Formation energy: theory against experiment

zabuyelite (Li2CO3): calculated: PBEsol -1.976 eV/atom; r²SCAN -2.024 eV/atom; LDA -2.163 eV/atom; PBE -1.913 eV/atom; HSE06 -1.975 eV/atom | lab: -1215.9 kJ/mol, or -2.1003 eV/atom (formation enthalpy, 298 K); -1200 kJ/mol, or -2.1 eV/atom (formation enthalpy, thermochemical compilation); -289.7 kcal/mol, or -2.094 eV/atom (formation enthalpy, 298 K)
MnFe2O4 (Fd-3m): calculated: PBEsol -1.335 eV/atom | lab: -1229 kJ/mol, or -1.8194 eV/atom (formation enthalpy, 298 K); -1230 kJ/mol, or -1.82 eV/atom (formation enthalpy, 298 K, thermochemical tables); -1226.3 kJ/mol, or -1.8157 eV/atom (formation enthalpy, 298 K); -1226 kJ/mol, or -1.815 eV/atom (formation enthalpy, cubic, 298 K)
beta-UO2(OH)2: calculated: r²SCAN+rVV10 -2.305 eV/atom | lab: -1533.8 kJ/mol, or -2.271 eV/atom (formation enthalpy, β, orthorhombic, 298.15 K); -1533.9 kJ/mol, or -2.2711 eV/atom (formation enthalpy, β, 298.15 K)
brookite (TiO2): calculated: r²SCAN -3.322 eV/atom; r²SCAN+U -3.297 eV/atom; HSE06 -3.194 eV/atom; PBE -3.045 eV/atom; LDA -3.404 eV/atom | lab: -941.8 kJ/mol, or -3.254 eV/atom (formation enthalpy, brookite, 298 K)
CsCl-type MgTl: calculated: PBE -0.038 eV/atom; r²SCAN+rVV10 -0.038 eV/atom; LDA -0.118 eV/atom; r²SCAN -0.033 eV/atom; PBEsol -0.086 eV/atom | lab: -12 kcal/mol, or -0.26 eV/atom (formation enthalpy, 298 K)
HgSO4 (Pmn21): calculated: HSE06 -1.071 eV/atom; PBEsol -1.104 eV/atom; LDA -1.324 eV/atom; BEEF-vdW -0.945 eV/atom; r²SCAN -1.135 eV/atom | lab: -704 kJ/mol, or -1.22 eV/atom (formation enthalpy, orthorhombic); -704.2 kJ/mol, or -1.216 eV/atom (formation enthalpy, orthorhombic, 298 K); -707.4 kJ/mol, or -1.222 eV/atom (formation enthalpy, powder, standard thermochemical table); -704.17 kJ/mol, or -1.2164 eV/atom (formation enthalpy, 298 K)
V4O7 (P-1): calculated: LDA -2.682 eV/atom; PBE -2.34 eV/atom; PBE+D3 -2.333 eV/atom; HSE06 -2.683 eV/atom; r²SCAN -2.674 eV/atom | lab: -631 kcal/mol, or -2.49 eV/atom (formation enthalpy, 298 K)
wurtzite CuH: calculated: PBEsol 0.082 eV/atom; PBE0 0.044 eV/atom; LDA 0.02 eV/atom; PBE 0.137 eV/atom; r²SCAN 0.116 eV/atom | lab: 5.1 kcal/mol, or 0.111 eV/atom (formation enthalpy, 298 K); 21 kJ/mol, or 0.109 eV/atom (formation enthalpy, 298 K, polymeric solid)